Calculated properties

HfNbS4 (P2/m)
functional: DFT (PBE)
average DOS within approximately ±0.2 eV of the Fermi level: 0.378 states/eV per atom

ZrGeSi2N4O2 (P1)
functional: DFT-LDA
theoretical E_gap: 3.09 eV

YScN2 (P4/mmm), (110)-oriented surface, film thickness 7.1 Å
functional: MACE-MPA-0 (machine-learned potential)
surface formation energy: 1.05 J m⁻²

TiNbRu2 (Fm-3m), (110)-oriented surface, film thickness 6.6 Å
functional: r2SCAN meta-GGA
remark: doubtful: it includes the strain energy of another functional's geometry
surface formation energy: 2.33 J m⁻²

Nb2Co2NiPtSi4 (C222)
functional: MACE-MPA-0 (machine-learned potential)
G_Hill: 85.71 GPa
isotropic Young's modulus in the Voigt–Reuss–Hill (VRH) scheme: 229.1 GPa
Γ-point frequency of the computational cell's topmost phonon branch: 507.6 cm⁻¹
ΔE_mix vs. I-4m2 NbCoNiSi2 and I-4m2 NbCoPtSi2: -3.010 meV atom⁻¹

rock salt lead telluride (Fm-3m)
functional: DFT (PBEsol)
average volume per atom: 33.4 Å³/atom
experiment: volume = 33.73 Å³/atom (diffraction)

Na2LiAgCl4 (R-3m)
functional: PET-OMat-S (machine-learned potential)
average volume per atom: 21.4 Å³/atom

BiSb3Se4Te2, neutral Bi-on-Se antisite (site 2 of 4) in a sheet, 20-atom cell
functional: r2SCAN meta-GGA
remark: doubtful
vacuum work function: 5.00 eV

zinc blende gallium nitride (F-43m), neutral nitrogen vacancy, 32 atoms per supercell
functional: DFT (PBE)
remark: doubtful
net μ_spin per cell: 0.406 μ_B
highest spin magnetic moment among all atomic sites: 0.010 μ_B

PdTe2 (Pa-3), Co substituting for Pd, 1 in 8
functional: WC
remark: doubtful: it includes the strain energy of another functional's geometry
substitutional energy: 0.65 eV

PdSeS (Pca21), (100)-oriented surface, film thickness 8.8 Å
functional: DFT (PBEsol)
CBM depth below vacuum: 4.68 eV

PdZn (R-3m), (11-20)-oriented surface, film thickness 8.5 Å
functional: DFT-LDA
average DOS within approximately ±0.2 eV of the Fermi level: 0.357 states/eV per atom